Calculated properties

[DFT (PBE)] KBiZr2O6 (space group Pmm2, #25): calculated band gap = 3.28 eV
[DFT-LDA] CoAg2Al (space group R-3m, #166): calculated band gap = 0.00 eV
[PBE+U] cubic SrTiO3, under biaxial strain of +0.8% in the (001) plane: calculated band gap = 2.10 eV; vs experiment: unstrained SrTiO3 (cubic perovskite, Pm-3m): band gap = 3.25 eV
[WC] Ga3Al2Sb5 (space group I-4m2): calculated band gap = 0.22 eV; vs experiment: Al0.4Ga0.6Sb (alloy, F-43m): band gap = 1.16 eV (300 K, cast ingot, p-type 8.6e17 to 2.8e18 cm-3, optical)
[revPBE+D3(BJ)] AlB2As3 (space group P-6m2, #187): calculated band gap = 0.00 eV
[DFT (PBE)] GaAlO3 (space group Cm), +1.6% biaxial strain in the (001) plane, other dimensions held: calculated band gap = 2.76 eV; vs experiment: GaAlO3 (alloy, R-3c): band gap = 6.45 eV (film, XPS energy-loss onset)
[PBEsol0] cubic HfO2 (space group Fm-3m, #225): calculated band gap = 6.13 eV; vs experiment: HfO2 (phase not stated): band gap = 5.6 eV (approximate, gate dielectric)
[HSE06@PBE] CdZnIn4O8 (space group F-43m): calculated band gap = 2.60 eV
[r2SCAN meta-GGA] YGaN2 (space group P3m1, #156), +2.4% biaxial strain in (0001), no Poisson relaxation: calculated band gap = 1.03 eV
[HSE06@PBE] W4Se7Te (space group P3m1, #156), under biaxial strain of +1% in the (0001) plane: calculated band gap = 1.08 eV
[DFT (PBEsol)] Al4Ta3C6 (space group R-3m, #166): calculated band gap = 0.00 eV
[DFT (PBEsol)] Ti (space group Fm-3m), +3% biaxial strain in the (110) plane, other dimensions held: calculated band gap = 0.00 eV; vs experiment: unstrained Ti (P63/mmc): band gap = 0 eV (a metal, no gap)
[HSE06 hybrid DFT] CuBiSeCl2 (space group Cmcm, #63), at the lattice parameters of CuBiSCl2: calculated band gap = 1.92 eV; vs experiment: unstrained CuBiSeCl2 (Pnma): band gap = 1.33 eV (powder, 300 K, diffuse reflectance)
[HSE06 hybrid DFT] HfZr2TiO8 (space group Amm2, #38): calculated band gap = 4.35 eV
[DFT-LDA] Ti3Hf2C2N3 (space group Imm2, #44), +2% biaxial strain in (001), no Poisson relaxation: calculated band gap = 0.00 eV
[SCAN] TiNb2Si6 (space group C222, #21): calculated band gap = 0.00 eV